First-principles data

We ran r²SCAN+U+rVV10 on SrCo$_2$Br$_6$ (C2/c) and found that its net moment is 0.0 μB/atom. We ran r2SCAN on Ta4CuB (P4/mcc) (remark: metallic, and in good metals electrons carry most of the heat) and found that its bulk over shear modulus is 1.92, its longitudinal sound speed is 5.07 km/s, its transverse sound speed is 2.81 km/s, its mean sound speed is 3.13 km/s, its Debye temperature is 381 K and its minimum lattice thermal conductivity is 0.99 W/(m K). We ran r2SCAN on Li$_4$AmSb$_2$ (R$\bar{3}$m) and found that its nearest neighbours (Li–Sb) is 2.71 Å and its nearest neighbours (Li–Am) is 3.37 Å. We ran r²SCAN+U on Ba3Fe3NbSi2O14 (P321) and found that its magnetisation is 0.17 T. We ran r2SCAN on Sr2ScSbO6 (I4/m) and found that its gap slope with pressure is 51.7 meV/GPa, its computed gap slope with log volume is -8.15 eV, its computed least direct gap slope with log volume is -8.11 eV and its hydrostatic bulk modulus is 158 GPa. We ran r2SCAN on chalcopyrite CuInS$_2$ and found that its bulk over shear modulus is 2.70, its longitudinal sound speed is 4.81 km/s, its transverse sound speed is 2.39 km/s, its mean sound speed is 2.69 km/s, its Debye temperature is 289 K and its minimum lattice thermal conductivity is 0.70 W/(m K). Experiment gives CuInS2 (I-42d) a Debye temperature of 264 K (chalcopyrite). When CaHg2Cl6 (P-1) is calculated with r²SCAN+rVV10 shifted to the HSE06 gap, the refractive index at 589 nm (at 35° from b) is 1.81, the refractive index at 589 nm (at 37° from c) is 1.85 and the refractive index at 589 nm (at 45° from a) is 2.02. When CaMgSi$_2$O$_6$ (C2/c) is calculated with r2SCAN, the bulk over shear modulus is 1.98, the longitudinal sound speed is 7.14 km/s, the transverse sound speed is 3.92 km/s, the mean sound speed is 4.37 km/s, the Debye temperature is 561 K and the minimum lattice thermal conductivity is 1.5 W/(m K). As measured, it has a longitudinal speed of sound of 7.84 km/s (pyroxene (diopside)), a transverse speed of sound of 4.39 km/s (diopside, mean value for mineral), a mean speed of sound of 4.989 km/s (measured elastic constants) and a Debye temperature of 662 K (298 K, from elastic constants). We ran r²SCAN+rVV10 on K$_3$In$_2$As$_3$ (Cmce) and found that its mean Bader basin volume (K) is 23.6 Å³, its mean Bader basin volume (In) is 22.5 Å³ and its mean Bader basin volume (As) is 43.6 Å³. We ran r2SCAN on CaInF$_3$ (R3m) and found that its energy above hull is 104 meV/atom, its cohesive energy is 4.62 eV/atom and its density is 4.01 g/cm³. When CsTl$_2$Br$_8$ (C2/m) is calculated with r²SCAN+rVV10, the volume is 37 Å³/atom. We ran r2SCAN on YPdZn (P$\bar{6}$2m) and found that its permittivity at 633 nm (ε1) is -6.4 and its permittivity at 633 nm (ε2) is 12. We ran r2SCAN on Sr$_2$BiAmO$_6$ (P2$_1$/c) and found that its largest spin moment within a sphere is 4.15 μB and its best other order less best altermagnet is -19 meV per magnetic atom. We ran HSE06 on C$_{30}$H$_{14}$CuF$_8$O$_4$ (P$\bar{1}$) and found that its computed band gap is 3.7 eV. We ran r²SCAN+U+rVV10 on CoMn$_5$O$_{12}$ (C2/m) and found that its electron mass within layers is 2.2 m_e, its electron density of states mass is 3.3 m_e, its effective density of conduction states at 300 K is 1.5e+20 per cm³, its distance to the next conduction band of its spin is 0.01 eV, its distance to the conduction bottom of the other spin is 0.08 eV and its hole mass is 5.1 m_e. When Y$_2$IrSi$_2$ (P4/mbm) is calculated with r2SCAN, the absorption of a small sphere in water (400 to 700 nm) is 11 μm²/μm³ and the absorption of a small sphere in water (700 to 1350 nm) is 6.6 μm²/μm³. When RbAgCoBr5 (C2/c) is calculated with HSE06, the computed band gap is 0.9 eV. We ran r2SCAN on Zr$_2$V$_3$Mo (R$\bar{3}$m) and found that its permittivity at 633 nm (ε1) is 1.5 and its permittivity at 633 nm (ε2) is 37. When TaMoCo$_6$ (P$\bar{6}$m2) is calculated with r2SCAN, the bulk modulus is 220 GPa. We ran r²SCAN+rVV10 on Rb$_2$Ag$_2$MgCl$_6$ (R$\bar{3}$m) and found that its hole mass (in the ab plane) is 1.8 m_e. We ran r2SCAN on Cu$_2$Au$_3$Zn (Cmmm) and found that its field gradient Vzz (Zn) is 0.53 ×10²¹ V/m², its field gradient's asymmetry (Zn) is 0.92, its quadrupole coupling size (Zn) is 1.57 MHz and its highest NQR line (Zn) is 0.419 MHz. We ran r2SCAN on CoCu (R$\bar{3}$m) and found that its width of hyperbolic range is 0.00 eV and its mean interband ε2 from 800 to 2500 nm is 36. We ran r²SCAN+U shifted to the HSE06 gap on Li3CrCl6 (R-3) and found that its onset of direct absorption at 1 per μm is 4.22 eV, its computed onset above band gap is 0.09 eV, its onset of direct absorption at 10 per μm is 4.37 eV, its direct absorption at 589 nm is 0.00 per μm and its efficiency of an ideal solar cell 0.5 μm thick by direct absorption is 0.0 %. When Tl2InI3 (Immm) is calculated with r²SCAN+rVV10, the volume is 42 Å³/atom. When BaCu$_4$P$_2$ (R$\bar{3}$m) is calculated with r2SCAN, the energy of formation is -0.4 eV/atom. When C36 TiCo2 (P63/mmc) is calculated with r2SCAN, the nearest neighbours (Co–Co) is 2.33 Å and the nearest neighbours (Ti–Co) is 2.75 Å. We ran r2SCAN on TaNiCu2 (Pmmn) and found that its states at the Fermi level per eV per atom of its element (Ta 5d) is 0.99, its states at the Fermi level per eV per atom of its element (Ni 3d) is 0.37 and its states at the Fermi level per eV per atom of its element (Cu 3d) is 0.12. When Nb$_3$Mo$_3$SnSi (R3) is calculated with r2SCAN, the nearest neighbours (Nb–Mo) is 2.49 Å, the nearest neighbours (Nb–Si) is 2.82 Å and the nearest neighbours (Mo–Sn) is 2.85 Å. When SrLaMnSbO6 (Pc) is calculated with HSE06, the computed band gap is 3.4 eV. We ran r²SCAN shifted to the HSE06 gap on BaB$_2$S$_3$O$_{13}$ (Pnma) and found that its onset of direct absorption at 1 per μm is 9.07 eV, its computed onset above band gap is 0.60 eV, its onset of direct absorption at 10 per μm is 9.48 eV, its direct absorption at 589 nm is 0.00 per μm and its efficiency of an ideal solar cell 0.5 μm thick by direct absorption is 0.0 %. When SrCoIrO6 (P312) is calculated with r²SCAN+U, the density is 6.14 g/cm³. When Co$_3$Pd (I4/mmm) is calculated with r2SCAN, the mean interband ε2 from 800 to 2500 nm is 38.